formula & symmetry & method & result & experiment \\
\hline
Rb3Sc2CrO6 & C2/m & r²SCAN & crystallographic density D$_x$ 4.86 g/cc; energy relative to the most stable decomposition products 35 meV per atom; cohesive energy (E$_{coh}$) 5.18 eV per atom & - \\
NiAs-type FeS & P6$_3$/mmc, No. 194 & r²SCAN & largest site-resolved magnetic moment 3.25 μ_B; saturation magnetization 0.00 T; magnitude of the spin polarization at the Fermi level 0.0 %; ferromagnetic stabilization energy relative to the lowest competing magnetic order -141 meV per magnetic atom & ordered moment 4 μB (NiAs type, for Fe) \\
TaNbAs & P-3m1 & PBE & atomic volume 18 Å³/atom & - \\
InNbF$_6$ & R$\bar{3}$, No. 148 & r²SCAN & formation enthalpy -3.0 eV per atom & - \\
ZrBrCl & P2$_1$/m, No. 11 & r2SCAN+rVV10 & net spin moment 0.0 μB per atom & - \\
YScSe$_3$ & Pnma, No. 62 & r2SCAN+rVV10 & crystallographic density D$_x$ 5.14 g/cc; energy relative to the most stable decomposition products 6 meV per atom; cohesive energy (E$_{coh}$) 5.41 eV per atom & - \\
SrTa$_2$O$_6$ & P4/mmm, No. 123 & PBE & net spin moment 0.0 μB per atom & - \\
CaCO$_3$ & P2$_1$2$_1$2$_1$, No. 19 & HSE06 & calculated energy gap 7.1 eV & - \\
AlCl3-type CrCl$_3$ & - & r2SCAN+U & atomic volume 24 Å³/atom & CrCl3 (P3212): volume 22.60 Å³/atom (diffraction) \\
KNiSnO$_4$ & C2/m, No. 12 & r²SCAN & atomic volume 14 Å³/atom & - \\
CoPa$_2$O$_6$ & C2/m, No. 12 & r2SCAN+U & calculated energy gap 3.0 eV & - \\
Rb$_3$TaTe$_4$ & Cmc2$_1$, No. 36 & PBE & crystallographic density D$_x$ 4.33 g/cc; energy relative to the most stable decomposition products -65 meV per atom; cohesive energy (E$_{coh}$) 3.31 eV per atom & - \\
GdRhSi$_3$ & I4mm, No. 107 & r²SCAN & atomic volume 17 Å³/atom & - \\
TmAuSi & P6$_3$/mmc, No. 194 & PBE & formation enthalpy -0.8 eV per atom & - \\
Ra$_2$BaAg$_3$P$_3$ & P$\bar{6}$2m, No. 189 & r2SCAN+rVV10 & net spin moment 0.0 μB per atom & - \\
V(P$_2$)(SO$_4$) & P4/n, No. 85 & r2SCAN+U & atomic volume 18 Å³/atom & - \\